Computed values

Sn3TiO6 in P4/mmm | DFT (PBEsol) | formation enthalpy: -1.83 eV atom⁻¹
PtNiSi2 in Pmn21 | DFT (r2SCAN) | formation enthalpy: -0.57 eV atom⁻¹
ordered CdSe0.25Te0.75 in P-4m2 | MACE-MPA-0 (machine-learned potential) | formation enthalpy: -0.52 eV atom⁻¹
Cd3CTe in Pmmm | MACE-MPA-0 (machine-learned potential) (remark: doubtful: it relaxed to a cell whose proportions differ from the given one's by over 8%) | formation enthalpy: 0.53 eV atom⁻¹
Sc5GaN6 in C2/m | DFT (r2SCAN) (remark: doubtful: it includes the strain energy of another functional's geometry) | formation enthalpy: -1.84 eV atom⁻¹
Sn8AuNi in C222 | DFT (PBE) (remark: doubtful: it includes the strain energy of another functional's geometry) | formation enthalpy: -0.07 eV atom⁻¹
SnTaW2S8 in P-6m2 | DFT (LDA) (remark: doubtful: it includes the strain energy of another functional's geometry) | formation enthalpy: -0.80 eV atom⁻¹
ZnCuLa in Imm2 | DFT (PBE) | formation enthalpy: -0.29 eV atom⁻¹
RuTiHf2N4 in Pmmm | DFT (LDA) (remark: doubtful: it includes the strain energy of another functional's geometry) | formation enthalpy: -1.49 eV atom⁻¹
NaH2P3O9 in P-1 | DFT (r2SCAN) | formation enthalpy: -2.06 eV atom⁻¹
baria in P63/mmc | DFT (LDA) | formation enthalpy: -2.78 eV atom⁻¹; vs measured: BaO (Fm-3m): formation enthalpy = -553.5 kJ/mol
CuSrSb in P63/mmc | MACE-MPA-0 (machine-learned potential) | formation enthalpy: -0.71 eV atom⁻¹
ordered WS1.5Se0.5 in Pmc21 | PET-OMAD-S+D3(BJ) (machine-learned potential) | formation enthalpy: -0.91 eV atom⁻¹
Al2GaInNi4 in Pmmm | PET-OMat-S (machine-learned potential) | formation enthalpy: -0.41 eV atom⁻¹
PdPtSbBi in P3m1 | MACE-MPA-0 (machine-learned potential) | formation enthalpy: -0.39 eV atom⁻¹
ordered Mg0.5Zn0.5Se in Cm | MACE-MPA-0 (machine-learned potential) | formation enthalpy: -0.98 eV atom⁻¹
RuGe in P63/mmc, started as wurtzite | DFT (PBE) (remark: doubtful: it includes the strain energy of another functional's geometry) | formation enthalpy: 0.27 eV atom⁻¹
ordered Mg0.5Zn0.5O in Pm | SevenNet-l3i5 (machine-learned potential) | formation enthalpy: -2.02 eV atom⁻¹
BiInCuAu2 in P3m1 | PET-OMAD-S (machine-learned potential) | formation enthalpy: -0.01 eV atom⁻¹
SnSi2 in P6/mmm | DFT (PBEsol) (remark: doubtful: it relaxed to a cell whose proportions differ from the given one's by over 8%) | formation enthalpy: 0.35 eV atom⁻¹
Cd3Cu3S5Se in Cm | DFT (PBEsol) | formation enthalpy: -0.32 eV atom⁻¹
Pb2NiN2 in I4/mmm | DFT (PBE) (remark: doubtful: it includes the strain energy of another functional's geometry) | formation enthalpy: 0.65 eV atom⁻¹
InSbSeTe2, free-standing 2D crystal | PBE+D3(BJ) (remark: doubtful: it includes the strain energy of another functional's geometry) | formation enthalpy: -0.15 eV atom⁻¹
ordered ReS1.5Se0.5, free-standing 2D crystal | DFT (PBEsol) | formation enthalpy: -0.40 eV atom⁻¹
In2ZnSiO6 in P4/mmm | SevenNet-0 (machine-learned potential) | formation enthalpy: -1.29 eV atom⁻¹
lanthanum zirconium oxide in Cmc21 | DFT (PBEsol) | formation enthalpy: -3.55 eV atom⁻¹; vs measured: La2Zr2O7 (Fd-3m): formation enthalpy = -4102 kJ/mol (powder, 298 K, high-temperature oxide melt drop solution calorimetry)
TiTaC2 in P-6m2 | PET-MAD-S 1.6 (machine-learned potential) | formation enthalpy: -0.19 eV atom⁻¹
ordered Ba0.25Sr0.75F2 in Pm-3m | DFT (PBEsol) (remark: doubtful: it includes the strain energy of another functional's geometry) | formation enthalpy: -3.94 eV atom⁻¹
FeCa2O3F in P4/nmm | PBE+U | formation enthalpy: -2.92 eV atom⁻¹
Sn2CGe in P-4m2 | DFT (PBEsol) | formation enthalpy: 0.63 eV atom⁻¹
PdSi2 in I4/mcm | SevenNet-0 (machine-learned potential) | formation enthalpy: -0.18 eV atom⁻¹
GdMnO3 in R-3c | DFT (PBE) (remark: not the ground state) | formation enthalpy: -2.55 eV atom⁻¹